Simulation summary

HoNiSi2 in Cmcm / r²SCAN / bulk resistivity at room temperature: 18 uOhm cm
MgCu2-type SrAl2 in Fd-3m / r²SCAN / bulk resistivity at room temperature: 17 uOhm cm
NbMoNi6 in Pmm2 / r²SCAN / bulk resistivity at room temperature: 29 uOhm cm
Zr4N5 in C2/m / r²SCAN / bulk resistivity at room temperature: 88 uOhm cm
Sc3PtAl3Ge2 in P-62m / r²SCAN / bulk resistivity at room temperature: 59 uOhm cm
Y3Ag2Al7 in R-3m / r²SCAN / bulk resistivity at room temperature: 21 uOhm cm
MnCoGa2 in P4/mmm / PBEsol / bulk resistivity at room temperature: 9 uOhm cm
Sc3Ir2PdSn3 in P-62m / r²SCAN / bulk resistivity at room temperature: 47 uOhm cm
Mg3PtAu2 in P4/mmm / r²SCAN / bulk resistivity at room temperature: 7 uOhm cm
CaPd5Si2 in Immm / r²SCAN / bulk resistivity at room temperature: 17 uOhm cm
Ta8Rh in I4/mmm / r²SCAN / bulk resistivity at room temperature: 24 uOhm cm
HoAgPb in P63mc / r²SCAN / bulk resistivity at room temperature: 35 uOhm cm
Zr4AlC2 in Cmcm / r²SCAN / bulk resistivity at room temperature: 38 uOhm cm
Zr5Ge3N in P63/mcm / r²SCAN / bulk resistivity at room temperature: 64 uOhm cm
MoAs2 in C2/m / r²SCAN / bulk resistivity at room temperature: 61 uOhm cm [lab value: resistivity = 190 μΩ cm (monoclinic, single crystal, 300 K, four-point ac resistivity)]
TaNi2 in I4/mmm / r²SCAN / bulk resistivity at room temperature: 18 uOhm cm
LaPd2Ga3 in P6/mmm / r²SCAN / bulk resistivity at room temperature: 19 uOhm cm
BaCa2Ag2Sn2 in R-3m / PBEsol + spin-orbit coupling / bulk resistivity at room temperature: 60 uOhm cm
DyAuIn in P-62m / r²SCAN / bulk resistivity at room temperature: 40 uOhm cm
CoGa2Al6 in P-62m / r²SCAN / bulk resistivity at room temperature: 20 uOhm cm
YSn2 in Cmcm / PBEsol + spin-orbit coupling / bulk resistivity at room temperature: 21 uOhm cm
YCo2In in Pmma / PBEsol / bulk resistivity at room temperature: 150 uOhm cm
LaPt2B in P6222 / PBEsol + spin-orbit coupling / bulk resistivity at room temperature: 61 uOhm cm
PtSbSe in P213 / r²SCAN / bulk resistivity at room temperature: 49 uOhm cm
Hf2NbTe2 in I4/mmm / r²SCAN / bulk resistivity at room temperature: 39 uOhm cm
Sc4Se3S in Cmmm / r²SCAN / bulk resistivity at room temperature: 61 uOhm cm
Mg2Ni3Al in R-3m / r²SCAN / bulk resistivity at room temperature: 9 uOhm cm
Ti4CN3 in Pm-3m / r²SCAN / bulk resistivity at room temperature: 17 uOhm cm
V5B6 in Cmmm / r²SCAN / bulk resistivity at room temperature: 13 uOhm cm
MgAg2In in Fm-3m / r²SCAN / bulk resistivity at room temperature: 6 uOhm cm
TiTe2 in R-3m / PBEsol + spin-orbit coupling / bulk resistivity at room temperature: 59 uOhm cm [lab value: TiTe2 (P-3m1): resistivity = 439 μΩ cm (single crystal, 295 K)]
TiV3Ga2C2 in P3m1 / r²SCAN / bulk resistivity at room temperature: 32 uOhm cm